DFT results

At the GGA-PBE level, the (010) surface of Ca4CTeI2 (C2/m) (6.2 Å film) shows a CBM depth below vacuum of 2.94 eV.
At the WC level, O substituting for N (site 6 of 8) in GeSi5N8 (Pm) (1 in 16) (remark: doubtful: it includes the strain energy of another functional's geometry) shows a substitution energy of 0.82 eV.
According to GGA-PBEsol, the (11-20) surface of ScCu2GaO4 (P-3m1, trigonal) (6.2 Å film) has a calculated minimum direct band gap of 1.077 eV.
According to HSE06+D3(BJ), a sheet of tetradymite-type Sb2SeTe2 (R-3m) (2 layers) has a calculated Eg of 0.60 eV. Experimentally, bulk Sb2SeTe2 (R-3m) has a band gap of 0.34 eV (296 K, optical transmission).
According to LDA, the (11-20) surface of MgZnO2 (P3m1, trigonal) (6.6 Å film) (remark: doubtful: it includes the strain energy of another functional's geometry) has a specific surface energy of 1.48 J m⁻².
According to GGA-PBE, MnB2 (P6/mmm, hexagonal) (remark: not the ground state) has a D(E) averaged from about 0.4 eV below to about 0.4 eV above EF of 0.370 states/eV per atom, a spin polarization P close to the Fermi level of 0.20 % and a largest atomic spin magnetic moment of 1.816 Bohr magnetons. Experimentally, it has an ordered moment of 2.6 μB (for Mn, by neutron diffraction).
According to LDA, the (100) surface of Co2Sb (P4/nmm, tetragonal) (7.4 Å film) has a vacuum work function of 4.56 eV.
At the GGA-PBE level, the (001) surface of CoB (Pnma) (7.8 Å film) shows an average distance from each atom to its closest neighbor of 1.911 Å, a slab thickness between the outermost nuclei of 6.612 Å and a shortest interatomic distance of 1.724 Å.
At the revPBE+D3(BJ) level, the (111) surface of diamond cubic Sn (15.1 Å film, hydrogen-capped) (remark: doubtful: so small a gap may close between the k-points) shows a calculated Eg of 0.02 eV. Experiment gives bulk Sn (α, Fd-3m) a band gap of 0.0 eV (0 K).
According to PET-OMAD-S (machine-learned potential), Cu_Zn in LuNiZnIn (F-43m, cubic) (1 in 8) has a substitution energy of -0.05 eV.
At the HSE level, the (110) surface of B2 CsI (6.4 Å film) shows a calculated Eg of 4.41 eV. Measurements on bulk CsI (B2 (CsCl-type), Pm-3m) find a band gap of 6.3 eV.
At the PBE0 level, Zn_Al (site 2 of 3) in GaAlN2 (P3m1, trigonal) (8.33% Zn) shows a calculated largest eigenvalue gap in the neighborhood of the Fermi level of 3.519 eV, a calculated E_LUMO − E_HOMO of 0.000 eV, a total spin magnetic moment of the cell of 1 Bohr magnetons and a largest atomic spin magnetic moment of 0.236 Bohr magnetons.